DFT results

We ran DFT (PBE) on a neutral O monovacancy (V_O) in cuprite Cu2O (24 atoms/cell) and found that its calculated max. energy gap near E_F is 0.912 eV and its calculated E_gap (HOMO-LUMO) is 0.912 eV. Experimentally, undoped Cu2O (cuprite, cubic Pn-3m) has an optical gap of 2.0 eV (single crystal, 300 K, Cu K-edge RIXS).
When monoclinic ordered Sn0.25Si1.25Ge0.5C in Pm, monoclinic is calculated with SCAN, the calculated band gap is 0.0 eV.
We ran SCAN on Ru substituting for Ni in Ni in Fm-3m (1 in 27) and found that its near-Fermi-level density of states (DOS, window half-width ≈ 0.4 eV) is 1.082 states/eV per atom, its spin polarisation in the vicinity of the Fermi level is -68.20 % and its max. atomic spin moment m_s is 1.438 Bohr magnetons.
When the (10-10) surface of TiMoN2 in P-3m1 (7.4 Å film) is calculated with DFT-LDA, the electron work function is 4.6 eV.